{"compound": "WMoS₄", "space_group": "Pc", "system": "ultrathin sheet, 1L nanosheet", "method": "HSEsol", "computed band gap [eV]": 2.34, "measured": "WMoS4 (alloy, P63/mmc): band gap = 2.2 eV (1 layer, 300 K, scanning tunnelling spectroscopy)"}
{"compound": "CaRh2GaSi", "space_group": "P4/nmm", "system": "(100) surface, 6.2 Å film", "method": "HSE06", "computed band gap [eV]": 0.00}
{"compound": "CuClI", "space_group": "P-1", "system": "(100) surface, 16.2 Å film", "method": "LDA", "computed band gap [eV]": 0.00}
{"compound": "Bi2Sb4SeTe8", "space_group": "Cm", "system": "sheet, 1 layer", "method": "PBEsol+D3", "computed band gap [eV]": 0.73}
{"compound": "BaAu₂Sn", "space_group": "R3̄m", "system": "(101̄0)-oriented surface, 8.2 Å slab", "method": "HSE06", "computed band gap [eV]": 0.00}
{"compound": "La2PoTe", "space_group": "P4/mmm", "method": "WC", "computed band gap [eV]": 0.00}
{"compound": "RhSn2", "system": "(101) film, about 11 Å thick, with Ge for the outermost Sn", "method": "HSEsol", "computed band gap [eV]": 0.00}
{"compound": "Al₂BAs₃", "system": "slab model of the (010) surface, thickness: approx. 11 Å, indexing: ordered cell, substitution: Sb for outermost As", "method": "PBEsol", "computed band gap [eV]": 0.00}
{"compound": "InB2P2As", "space_group": "P3m1", "method": "SCAN+rVV10", "computed band gap [eV]": 0.00}
{"compound": "L12 Pd₃Ag", "system": "(111)-oriented surface, 11.3 Å slab", "method": "HSE06", "computed band gap [eV]": 0.00}
{"compound": "LaYGa₂", "space_group": "P4/mmm", "system": "(110)-oriented surface, 10.2 Å slab", "method": "r²SCAN", "computed band gap [eV]": 0.00}
{"compound": "Ba₂SrCa", "space_group": "P4mm", "system": "(110)-oriented surface, 10.1 Å slab", "method": "r²SCAN", "computed band gap [eV]": 0.00}